First-principles data

| Crystal | Space group | Case | Theory | Remark | Average volume per atom [A^3/atom] | lab value |
|---|---|---|---|---|---|---|
| NbLu2LiO6 | P21/c, No. 14 | - | HSE06 | - | 11.7 | - |
| GaAl5N5As | P1, No. 1 | (001) in-plane biaxial strain of -1.2% | PBEsol | - | 12.0 | - |
| Mo2Au2O7 | P-1, No. 2 | - | SevenNet-0 (machine-learned potential) | - | 16.1 | - |
| Al2Li2SeS3 | Amm2, No. 38 | P1 chemical order, 50% hetero-pairs | PBEsol | doubtful: it relaxed to a cell whose proportions differ from the given one's by over 8% | 20.5 | - |
| Zn2Hg2STe3 | R3m, No. 160 | - | LDA | - | 28.1 | - |
| ordered SnTe0.25S1.75 | P3m1, No. 156 | (0001) in-plane biaxial strain of +3% | MACE-MPA-0+D3(BJ) (machine-learned potential) | - | 24.3 | - |
| LuPt7 | Fm-3m | - | PET-OMAD-S (machine-learned potential) | - | 15.7 | - |
| Al3In4As4P3 | R3m, No. 160 | pressurized to 6 GPa | MACE-MPA-0 (machine-learned potential) | - | 23.7 | - |
| TiZnN2 | I-42d, No. 122 | - | MS1 | - | 12.1 | - |
| HgCu2SiS2TeSe | P1, No. 1 | - | r2SCAN | - | 22.1 | - |
| SnHgAg2STe3 | Cm, No. 8 | - | OFR2 | - | 30.4 | - |
| Fe4PdCo2 | I4mm, No. 107 | (110) in-plane biaxial strain of +1.6% | PBEsol | - | 11.8 | - |
| UIr6Ge6 | P6/mmm | - | PBEsol | not the ground state | 15.9 | - |
| ZnSnPbSe3 | I4mm, No. 107 | - | MS-PBEl | - | 26.3 | - |
| Na2LiWO3Cl3 | R3 | - | r2SCAN | - | 16.9 | - |
| Zr2SnSe6 | P-31m | - | r2SCAN+rVV10 | - | 26.3 | - |
| CsGeO6Cl | P312, No. 149 | uniaxially strained by +0.8% along [11-20] | HSE06 | - | 14.6 | - |
| YNbSe4 | C2/c | +1.5% biaxial strain in the (100) plane | r2SCAN | - | 25.3 | - |
| Ba2YBiO2Te3 | Cm | - | PBEsol | - | 28.7 | - |
| Fe2S3N | C2/m | C2/m order with 50% unlike pairs | PET-OMat-S (machine-learned potential) | - | 12.0 | - |
| Rb2LiScH6 | Fm-3m | - | r2SCAN | - | 15.2 | - |
| C4H6Se4 | P21/c, No. 14 | - | rVV10 | - | 13.2 | - |
| Al3Te2Se2 | C2/m, No. 12 | - | PET-OMat-S (machine-learned potential) | - | 24.1 | - |
| SnCa2O4 | Pbam, No. 55 | (100) in-plane biaxial strain of +1% | rigid-ion Morse (force field) | - | 13.3 | unstrained SnCa2O4 (Pbam): volume = 13.02 Å³/atom (diffraction) |
| IFCl2 | P-1 | - | vdW-DF-C09 | - | 24.2 | - |
| Al2Ir3Ta | P4/mmm, No. 123 | pressurized to 20 GPa | PBEsol | - | 13.2 | - |
| Sc3Se2S2 | C2/m, No. 12 | uniaxially strained by -1% along [010] | r2SCAN | - | 22.2 | - |
| B4NP2As | P3m1, No. 156 | pressurized to 10 GPa | r2SCAN0 | - | 10.1 | - |
| SnCd2S3 | C2/m, No. 12 | ordered, space group Immm | r2SCAN | - | 21.7 | - |
| InAl2PtSr3Si2 | Amm2, No. 38 | - | r2SCAN | - | 23.2 | - |
| PdNiPt2Zr4 | P1, No. 1 | - | PET-OMat-S (machine-learned potential) | - | 18.6 | - |
| GaZr3N | Cmcm, No. 63 | uniaxially strained by +2% along [001] | PBEsol | - | 16.9 | - |